Task: estimate the r2SCAN+SOC result for a Cu_Pt center (site 2 of 3) in trigonal Al6NiPt3 (P3m1) (1 in 9) (remark: doubtful: it includes the strain energy of another functional's geometry).
Answer: substitution energy 1.92 eV

Task: estimate the PBE+D3 result for rhombohedral BaGeF6 (R-3m).
Answer: average volume per atom 14.6 Å³ per atom
Experiment gives it a volume of 13.63 Å³/atom (diffraction).

Q: What does GGA-PBE give for a (110) surface slab of CdHf (about 9 Å thick ({100} on the underlying cubic axes), with Tl for the outermost Cd)?
A: The work function Φ is 3.96 eV.

Task: estimate the GGA-PBE result for rhombohedral Al4C (R-3m).
Answer: average volume per atom 19.8 Å³ per atom

Q: What does GGA-PBEsol give for a Cl_O center (site 2 of 3) in rhombohedral Al2O3 (R3m) (1 in 21) (remark: doubtful)?
A: The substitution energy is 6.55 eV.

Task: estimate the r2SCAN+rVV10 result for a freestanding sheet of hexagonal MoPI (P63mc) (2 layers).
Answer: cleavage energy Ecl 0.96 J/m²

Q: What does GGA-PBE give for cubic Ir3Hf (Pm-3m)?
A: The unit-cell parameter a is 3.964 Å.
When it is measured, a = 3.933 Å.

Task: estimate the HSE06@PBE result for monoclinic SnSiO4 (P21/c).
Answer: calculated band gap 3.99 eV

Task: estimate the PET-MAD-S 1.6 (machine-learned potential) result for the (110) facet of cubic GaAg2Li (Fm-3m) (6.6 Å film).
Answer: surface energy γ 0.82 J/m²

Task: estimate the GGA-PBE result for a Mn_Zn center in monoclinic ZnCdO2 (Cm) (under +3% of biaxial strain in the (10-10) plane (on the ordered crystal's own axes), 25% Mn) (remark: doubtful: the moment doesn't fit the electron count, so bands are partly filled on this k-mesh).
Answer: total spin moment ms of the cell 4.761 Bohr magnetons and maximum local spin moment 3.683 Bohr magnetons

Task: estimate the PET-OMat-S (machine-learned potential) result for orthorhombic Al4TaTi (Amm2).
Answer: polycrystalline shear modulus in the Voigt-Reuss-Hill approximation 70.05 GPa and Hill-averaged Young's modulus 175.8 GPa

Task: estimate the HSE06@PBE result for a (110) surface slab of CdO (about 9 Å thick, with Mg for the outermost Cd).
Answer: VBM depth below vacuum 6.52 eV